Calculated properties

| compound | symmetry | functional | volume [Å³ per atom] | measured |
|---|---|---|---|---|
| MgTi5N6 | C2/m, monoclinic | r²SCAN | 9.5 | - |
| TaSe2 | Fd-3m | r²SCAN | 22.4 | TaSe2 (P63/mmc): volume = 21.75 Å³/atom (diffraction) |
| Rh3Tl2Pb | P6/mmm, hexagonal | GGA-PBEsol | 20.4 | - |
| NbSCl | R3m | r2SCAN+rVV10 | 19.4 | - |
| KSrPS4 | Pnma, orthorhombic | r2SCAN+rVV10 | 25.8 | volume = 26.11 Å³/atom (220 K, diffraction) |
| PtCu2Be3 | R-3m, rhombohedral | r²SCAN | 10.8 | - |
| Na3LuF6 | R3, rhombohedral | r²SCAN | 14.1 | - |
| LiOH·H2O | C2/m | r2SCAN+D4 | 7.4 | volume = 7.59 Å³/atom (diffraction) |